Computed values

Ba₂TiSnO₆ in #38 by r2SCAN+rVV10 → formation energy per atom -3.03 eV per atom
CdIn₄Br₆ in #155 by r2SCAN+rVV10 → computed E_g (direct) 2.15 eV
AgPbBiSe₃ in #156 by r2SCAN+rVV10 → min. optical phonon freq. 43 cm⁻¹, wavenumber of the highest vibrational mode at the Brillouin zone center with TO–LO splitting 169 cm⁻¹, in-phase vibration frequency of Ag and its periodic replicas 67 cm⁻¹
Pb₅SiO₄(PO₄)₂ in #11 by r2SCAN+rVV10 → density 7.37 g/cm^3, decomposition energy (negative if stable) -16 meV atom⁻¹, cohesive energy 5.20 eV per atom
HfSiTe₄ in #12 by r2SCAN+rVV10 → computed Kane energy E_P of the lowest direct interband transition 0.00 eV, computed offset of the absorption edge above E_g 0.23 eV
rock-salt LaTe by linear response in PBEsol → λ_e-ph 0.42
Rb2Ti2O5 in C2/m by r2SCAN+rVV10 → density 3.91 g/cm^3, decomposition energy (negative if stable) -2 meV atom⁻¹, cohesive energy 5.81 eV per atom
LuMg₂B₆ in #191 by r2SCAN → density 5.27 g/cm^3, decomposition energy (negative if stable) 13 meV atom⁻¹, cohesive energy 5.37 eV per atom, density of states at the Fermi level 0.18 per eV per atom
BaIr₂B₂ in #139 by phonons alone in PBEsol, at 300 K → electron mean free path at 300 K 11.4 nm
Ba₂ZnBi₂ in #72 by PET-OMAD, Reuss's bound at 300 K (on a structure that the potential relaxed and DFT didn't) → MLIP-predicted bulk modulus (Reuss average) at 300 K 26 GPa
SbTeI in #12 by r2SCAN → computed Kane energy E_P of the lowest direct interband transition 1.23 eV
Ca₂AsCl in #166 by r2SCAN+rVV10 → net spin moment 0.00 μB per atom
ordered Hf₀.₅Zr₀.₅ in #123 by r2SCAN → volume per atom 22.8 Å3/atom
Ba₄PtS₃ in #123 by r2SCAN → ε_inf 5.60, min. optical phonon freq. 35 cm⁻¹, wavenumber of the highest vibrational mode at the Brillouin zone center with TO–LO splitting 243 cm⁻¹, maximum principal refractive index n_max 2.41, average Pt BEC -2.25 e
V₂Mo₂O₁₁ in #12 by r2SCAN+rVV10 → net spin moment 0.00 μB per atom
SrMgH₂F₂ in #36 by the Bethe-Salpeter equation (on r2SCAN's bands) → E_b^BSE (lowest singlet exciton) 0.877 eV, energy of the first bright exciton relative to the lowest singlet exciton 701 meV, first bright exciton's total oscillator strength 0.95 per nm³, first bright exciton's oscillator strength in its most strongly absorbed polarisation 2.8 per nm³, exciton singlet–triplet splitting 291.1 meV
CdZn(SCN)₄ in #82 by DD-r2SCANH with spin-orbit coupling → computed band gap 6.13 eV
In₃AsSe₃ in #156 by r2SCAN+rVV10 → computed E_g (direct) 0.55 eV
RbYSe2 in R-3m by r2SCAN+rVV10 → static dielectric constant 10.8
Li₄Ni₃Zn₃ in #160 by r2SCAN → formation energy per atom -0.12 eV per atom
ScIr₂ in #122 by r2SCAN → formation energy per atom -0.82 eV per atom [measured: ScIr2 (Fd-3m): formation enthalpy = -199 kJ/mol (by direct synthesis calorimetry)]
KLuS2 in R-3m by HSE06+D3 → computed E_g (direct) 4.15 eV, density 4.88 g/cm^3, decomposition energy (negative if stable) -208 meV atom⁻¹
In₂Te₂S in #44 by HSE06 → formation energy per atom -0.49 eV per atom
ScAuSi in P-6m2 by r2SCAN, for the best-conducting or the mean polarisation → threshold energy for interband transitions to give ε″ = 1 (most conductive or averaged polarisation) 0.51 eV
PdAgAl₄ in #123 by r2SCAN → net spin moment 0.00 μB per atom
CsCuCl₂ in #63 by r2SCAN+rVV10 → electron band mass 0.40 m0
Bi₂Ti₃Sb₂O₁₂ in #146 by r2SCAN → density 6.65 g/cm^3, decomposition energy (negative if stable) 65 meV atom⁻¹, cohesive energy 5.28 eV per atom
Nb₄PdSn₂Si in #140 by r2SCAN → current spin polarization P (majority minus minority) 0.0 %, ħω_p (minimum over directions) 1.57 eV, maximum plasma frequency over all directions 2.46 eV, ρ × λ 33.8 10⁻¹⁶ Ω m², ρ_0λ along the optimal transport axis 22.8 10⁻¹⁶ Ω m², ρλ along the worst axis 44.6 10⁻¹⁶ Ω m²
LaAlSi₂ in #164 by PBEsol → phonon-limited electrical resistivity at 300 K in the lowest-resistivity direction 18.61 uOhm cm, electrical resistivity anisotropy ratio (max/min) 6.86, Ziman resistivity ρ_e-ph at T = 77 K 3.10 uOhm cm, temperature coefficient of resistivity (TCR) due to electron-phonon scattering at 300 K 0.39 % per K, Drude scattering time τ at 300 K 14.3 fs, unscreened plasma energy ħω_p calculated with the PBEsol functional 3.63 eV
CaNi₂As₂ in #139 by r2SCAN → r2SCAN electron-phonon resistivity at 300 K in the lowest-resistivity direction 17.34 uOhm cm
LaBi₂O₄I in #123 by r2SCAN → formation energy per atom -2.06 eV per atom
Ba₂BiInSe₅ in #36 by HSE06+D3 → volume per atom 29.0 Å3/atom [measured: volume = 30.29 Å³/atom (293 K, diffraction)]